First-principles data

PBEsol run on calcium difluoride (CaF₂) in Fm3̄m, -3% biaxial strain in the (110) plane finished: volume per atom = 12.8 Å^3/atom [experiment: unstrained CaF2 (Fm-3m): volume 13.59 Å³/atom (diffraction)]
PBEsol run on Sr₄NbSb₃O₁₄ in Cm, -2% biaxial strain in the (001) plane finished: volume per atom = 13.6 Å^3/atom
PBEsol run on Ag₁₂In₃Sn in Im3̄m finished: volume per atom = 17.8 Å^3/atom
PET-OMat-S (machine-learned potential) run on Ni₅Ag₃ in Fmmm, -3.6% uniaxial strain along [100] finished: volume per atom = 13.1 Å^3/atom
r2SCAN run on Pd₂Fe₃Ni₂ in R3m finished: volume per atom = 12.6 Å^3/atom
PBEsol run on SrCu₂SiS₄ in I4̄2m finished: volume per atom = 19.2 Å^3/atom
PBEsol run on V2Ga3Si in Fdd2 finished: volume per atom = 15.8 Å^3/atom
PBEsol run on Ta₆W₅Nb in Immm finished: volume per atom = 16.7 Å^3/atom